DFT results

Task: estimate the LDA result for As2Os2SeTe in P-1 (remark: doubtful: it includes the strain energy of another functional's geometry).
Answer: heat of formation -0.3 eV per atom

Q: What does GGA-PBEsol give for Cu2PdSi in I4/mmm?
A: The heat of formation is -0.3 eV per atom.

Q: What does HSE give for As2In5N2P in Imm2 (remark: doubtful: it includes the strain energy of another functional's geometry)?
A: The heat of formation is -0.1 eV per atom.

Task: estimate the optB88-vdW result for Al4CuIr2 in R-3m (remark: doubtful: it includes the strain energy of another functional's geometry).
Answer: heat of formation -0.8 eV per atom

In the lab, HfNi3 (P63/mmc) shows a formation enthalpy of -0.52 eV per atom.
Task: estimate the r2SCAN-L result for HfNi3 in Pmmn.
Answer: heat of formation -0.5 eV per atom

Task: estimate the RPA@r2SCAN result for AgAlSiO4 in I-4 (remark: doubtful: it includes the strain energy of another functional's geometry).
Answer: heat of formation -2.5 eV per atom

Q: What does r²SCAN give for Al2B6Zn in P6_3/mmc?
A: The heat of formation is 0.1 eV per atom.

Q: What does PET-OMat-S+D3(BJ) (machine-learned potential) give for GaAlBAs2P in P1 (P1 order with 56% unlike pairs)?
A: The heat of formation is -0.1 eV per atom.

Q: What does PET-OMat-S (machine-learned potential) give for CrNi3 in Pmmn?
A: The heat of formation is 0.0 eV per atom.

Q: What does PET-MAD-S 1.6 (machine-learned potential) give for AgCuF6 in P312?
A: The heat of formation is -1.3 eV per atom.

As measured, O2Sn (tetragonal, P42/mnm) has a formation enthalpy of -580.7 kJ/mol (298 K).
Q: What does GGA-PBEsol give for scrutinyite-type O2Sn?
A: The heat of formation is -1.8 eV per atom.

Q: What does r²SCAN give for BaGeNi2 in P6_3/mmc?
A: The heat of formation is -0.4 eV per atom.

Q: What does MS2 give for MgSe2Sn in P4/nmm (remark: doubtful: it includes the strain energy of another functional's geometry)?
A: The heat of formation is -0.8 eV per atom.

Task: estimate the r²SCAN result for Ga2IrTi6 in P-62m.
Answer: heat of formation -0.5 eV per atom

Q: What does BEEF-vdW give for ZrPtNi3Pd in Cm (Cm order with 33% unlike pairs) (remark: doubtful: it includes the strain energy of another functional's geometry)?
A: The heat of formation is -0.4 eV per atom.

Task: estimate the r²SCAN result for In4AsSb3 in I-42m.
Answer: heat of formation -0.3 eV per atom